DFT results

r2SCAN run on double perovskite Ba2DySbO6 (remark: 4f levels left out) finished: calculated bandgap = 4.67 eV; vs expt.: band gap = 4.52 eV (UV-Vis reflectance)
HSE06 run on CaY2IrO6 (P21/c) finished: calculated bandgap = 1.59 eV
HSE06 run on K2CuP2O7 (P-421m) finished: calculated bandgap = 3.95 eV
HSE06 run on Fr2Li3GaO4 (Ibam) finished: calculated bandgap = 4.81 eV